Compound  Symmetry  System  measured  Functional  Remark  Result
Co2CuIn  P4/mmm  -  -  r²SCAN  -  mean atomic volume 13.6 Å^3/atom
LiAgAl₂Se₃Te  P1, triclinic  -  -  PET-OMAD-S (machine-learned potential)  -  mean atomic volume 24.8 Å^3/atom
HfRhPtZn  I4̄m2, tetragonal  -  -  MACE-MPA-0 (machine-learned potential)  -  c44 92.52 GPa; Hill-averaged Poisson ratio 0.337; isotropic aggregate VP 4.527 km/s; transverse elastic wave velocity in the polycrystal 2.244 km/s; Debye characteristic temperature from elastic data 299.0 K
Sn₇C  Pmm2, orthorhombic  under uniaxial strain of +0.75% in the [001] direction  -  r²SCAN  -  distance from C to its farthest first-shell neighbor 2.424 Å; mean ε_trans -0.235 %
Ta₃CrRu₄  Im3̄m, cubic  -  -  GGA-PBEsol  -  calculated bandgap energy 0.00 eV
ScHfZr₃  Cm, monoclinic  +2.4% (001) biaxial strain, out-of-plane dimension fixed  -  vdW-DF2  -  calculated bandgap energy 0.00 eV
Ta₂Ru₂RhCo₃  C2/m, monoclinic  -  -  GGA-PBEsol  -  Debye characteristic temperature from elastic data 457.4 K
Zr2Hf3Ir  R-3m  -  -  GGA-PBEsol  -  resistivity ρ at 300 K 49.1 μΩ·cm
SrAgSn  P6₃/mmc, hexagonal  -  -  HSE  -  calculated bandgap energy 0.00 eV
LaAlTe₂  Pm, monoclinic  under uniaxial strain of -2.4% in the [001] direction  -  r2SCAN+SOC  -  strain energy 5.226 meV per atom; σ_uniaxial (tensile > 0) -2.376 GPa
La₂TeSeHF  Imm2, orthorhombic  -  -  LDA  -  calculated bandgap energy 1.25 eV
Hf2CAs  R3m  -  -  PET-MAD-S 1.6 (machine-learned potential)  without LO-TO splitting  maximum zone-center phonon frequency (no LO-TO splitting) 527 cm-1
ordered Mg₀.₅Cd₀.₅Te  P4̄m2, tetragonal  -  -  r²SCAN  -  highest Γ-point phonon frequency of the simulation cell 255.7 cm-1; excess enthalpy over a mechanical mixture of F4̄3m CdTe and F4̄3m MgTe 2.075 meV per atom
Ba₂Sc₂P₂O  I4/mmm, tetragonal  -  -  GGA-PBEsol  -  formation enthalpy -1.75 eV/atom
CoPtH₆  R3̄, rhombohedral  -  -  GGA-PBEsol  -  transverse elastic wave velocity in the polycrystal 1.735 km/s; Debye characteristic temperature from elastic data 310.1 K
SnSi₅  I4̄m2, tetragonal  -  -  evGW@r2SCAN  -  calculated minimum vertical band gap 0.958 eV
Pt₆AuSb  Fm3̄m, cubic  -  -  SG4  -  Hill-averaged Poisson ratio 0.409; isotropic aggregate VP 3.979 km/s; transverse elastic wave velocity in the polycrystal 1.562 km/s; Debye characteristic temperature from elastic data 210.0 K
LiGaS2  I-42d  -  LiGaS2 (Pna21): density = 2.94 g/cm³ (calculated X-ray density)  r²SCAN  -  a 5.576 Å; c lattice constant 10.28 Å; ρ_calc 2.926 g cm⁻³; nearest-neighbor distance averaged over all atoms 2.319 Å; average distance from S to its 4 nearest neighbors 2.355 Å
Mn5HgS2Te4  P3m1  on the lattice of Cd5HgS2Te4  -  HSE  -  calculated bandgap energy 0.85 eV
YAlO2S  P4mm  -  -  r²SCAN  -  formation enthalpy -3.08 eV/atom
HfZrCSe  R3m  -  -  RPA@r2SCAN  doubtful: it includes the strain energy of another functional's geometry  formation enthalpy -1.33 eV/atom
La2InGaO6  R-3  -  -  PBE0  -  calculated minimum vertical band gap 5.789 eV
CuWSe₄  P2/c, monoclinic  -  -  GGA-PBEsol  -  formation enthalpy -0.12 eV/atom
ordered Sc₀.₄In₀.₂Al₀.₄N  R3̄m, rhombohedral  -1.2% biaxial strain parallel to (0001)  -  PET-MAD-S 1.6 (machine-learned potential)  -  directionally averaged lattice thermal conductivity κL at room temperature 13.63 W/(m·K); 300 K lattice thermal conductivity (LTC) transverse to the c axis 15.22 W/(m·K); κL,c(300 K) 10.45 W/(m·K); isotropic average of the lattice thermal conductivity tensor at room temperature in the absence of isotopic disorder 13.64 W/(m·K)
AuAlSe₂  I4̄2d, tetragonal  -  -  HSE  -  calculated minimum vertical band gap 1.154 eV
Y₂PtCu  Fm3̄m, cubic  -  -  r²SCAN  -  incompressibility 98 GPa
zinc blende Si₀.₅Ge₀.₅  -  -  Si0.5Ge0.5 (diamond-type random alloy, Fd-3m): highest zone-centre phonon = 490 cm⁻¹ (film, 300 K, Raman scattering)  GFN1-xTB (tight binding)  without LO-TO splitting  maximum zone-center phonon frequency (no LO-TO splitting) 332 cm-1
CaAg₅Ga  I4̄m2, tetragonal  -  -  PET-OMAD-S (machine-learned potential)  -  mean atomic volume 18.5 Å^3/atom
CdAlSbSe  R3m, rhombohedral  -  -  HSE  -  calculated minimum vertical band gap 1.232 eV
Ti₄Cr  I4/m, tetragonal  +1.5% biaxial strain parallel to (001)  -  HSE  -  density of states within about 0.2 eV of the Fermi energy 0.671 states/eV per atom; strain energy 5.441 meV per atom; mean in-plane stress σ∥ (positive = tensile) 3.727 GPa
ordered CuGa₀.₅Al₀.₅S₂  I4̄, tetragonal  -  -  HSE  -  calculated minimum vertical band gap 2.630 eV
In₆As₂PSb₃  C2/m, monoclinic  -  -  HSE  -  mean atomic volume 25.0 Å^3/atom